Calculated properties

r2SCAN gives Sm2CN2O2 (P-3m1) a largest local magnetic moment (spin contribution) of 4.835 μB.
HSE06 gives tetragonal VHfTaO6(1 0 0) (P4_2nm, No. 102) (7.1 Å thick film) a largest local magnetic moment (spin contribution) of 1.627 μB.
PBEsol gives the (010) surface of InMnF3 (Ama2) (13.5 Å film) (remark: not the ground state) a largest local magnetic moment (spin contribution) of 4.180 μB.
optB88-vdW+U predicts that monoclinic MnBiSe2I (C2/m, No. 12) (remark: not the ground state) has a largest local magnetic moment (spin contribution) of 4.558 μB.
rVV10 predicts that monoclinic CoC4N2H8O4 (C2/m, No. 12) has a largest local magnetic moment (spin contribution) of 2.580 μB.
r2SCAN predicts that lambda-MnO2(0 0 1) (6.0 Å thick film) (remark: not the ground state) has a largest local magnetic moment (spin contribution) of 2.684 μB.
MS0 predicts that rhombohedral Y2MnSnO6 (R3, No. 146) has a largest local magnetic moment (spin contribution) of 4.525 μB.
HSE06 gives trigonal HfZr2Co3 (P-3m1, No. 164) (remark: doubtful) a largest local magnetic moment (spin contribution) of 1.653 μB.
mBJ predicts that CsRbNiCl5 (Imm2) has a largest local magnetic moment (spin contribution) of 1.137 μB.
HSE06 gives tetragonal Ca2CuFeO3S (P4/nmm, No. 129) a largest local magnetic moment (spin contribution) of 4.026 μB. Experimentally, Ca2CuFeO3S (P-42m) has an ordered moment of 3.78 μB (for Fe, 8 K, neutron powder diffraction).
N12 gives tetragonal GdVO4 (I4_1/amd, No. 141) a largest local magnetic moment (spin contribution) of 6.752 μB.
PBEsol predicts that RbRuF6 (R-3m) has a largest local magnetic moment (spin contribution) of 1.723 μB.
HSE06 predicts that tetragonal BaCaMn2O5 (P4/mmm, No. 123) (remark: not the ground state) has a largest local magnetic moment (spin contribution) of 3.686 μB.
r2SCAN predicts that RbKTlFeO4 (I-4) (remark: not the ground state) has a largest local magnetic moment (spin contribution) of 3.937 μB and an excess enthalpy over a mechanical mixture of I-4 K2TlFeO4 and I-4 Rb2TlFeO4 of 10.71 meV per atom.
PBEsol predicts that trigonal SrMn2F6(10-11) (P-31m, No. 162) (3.5 Å thick film) (remark: doubtful: the result may have an error that comes from the set-up or the analysis) has a largest local magnetic moment (spin contribution) of 4.201 μB.
HISS gives a (001)-oriented film of VSiO3 (thickness ≈ 10 Å, indices referred to the ordered cell, Se substituted for the outermost O) a largest local magnetic moment (spin contribution) of 2.404 μB.
HSEsol gives tetragonal UPS (P4/nmm, No. 129) a largest local magnetic moment (spin contribution) of 1.823 μB. In the lab, it shows an ordered moment of 1.6 μB (ZrSiS type, for U).
HSE06 predicts that monoclinic Ca2IrRhO6 (C2/m, No. 12) has a largest local magnetic moment (spin contribution) of 0.820 μB.
r²SCAN+D3(BJ) predicts that a 2D sheet of monoclinic Hf4VS8Se2 (Cm, No. 8) (2 monolayers) has a largest local magnetic moment (spin contribution) of 1.115 μB.
r²SCAN+rVV10 gives triclinic CuTa2O6(1 0 0) (P-1, No. 2) (14.6 Å thick film) (remark: not the ground state) a largest local magnetic moment (spin contribution) of 0.703 μB.
HSE06 predicts that Hf4Cr2CN5 (P-3m1) has a largest local magnetic moment (spin contribution) of 2.842 μB.
r2SCAN gives orthorhombic K2CuVS4(1 0 0) (Fddd, No. 70) (4.0 Å thick film) a largest local magnetic moment (spin contribution) of 2.285 μB.
HSE06 gives tetragonal Rb2CrCl4(1 0 0) (I4/mmm, No. 139) (9.9 Å thick film) a largest local magnetic moment (spin contribution) of 3.613 μB.
r2SCAN gives monoclinic Ni2VPO7 (Cm, No. 8) a largest local magnetic moment (spin contribution) of 1.685 μB.
vdW-DF predicts that triclinic CuPtF6 (P-1, No. 2) has a largest local magnetic moment (spin contribution) of 0.638 μB.
TPSS predicts that the neutral point defect Si_i in tetragonal SnSi9 (I-4, No. 82) (30 atoms per supercell) has a largest local magnetic moment (spin contribution) of 0.000 μB.
HSE06 predicts that the (110) surface of Co2P2O7 (C2/m) (15.0 Å film) has a largest local magnetic moment (spin contribution) of 2.735 μB.
LDA gives monoclinic Ag2FeGeSe4 (Pm, No. 6) a largest local magnetic moment (spin contribution) of 3.286 μB.
r²SCAN+rVV10 predicts that triclinic MnAs2F12 (P-1, No. 2) has a largest local magnetic moment (spin contribution) of 4.445 μB.
HISS predicts that tetragonal Cs4RuO4(1 0 0) (I4/m, No. 87) (12.8 Å thick film) (remark: not the ground state) has a largest local magnetic moment (spin contribution) of 1.230 μB.
HSE06 predicts that the point defect Si_As in tetragonal Cs2Sr2PAs (P4mm, No. 99) (12.5% Si doping) (remark: doubtful: differences from other cells or methods may come from unequal k-meshes, smearings or other settings) has a largest local magnetic moment (spin contribution) of 0.475 μB.
PBEsol gives monoclinic MgMnO2 (P2_1/m, No. 11) a largest local magnetic moment (spin contribution) of 4.309 μB.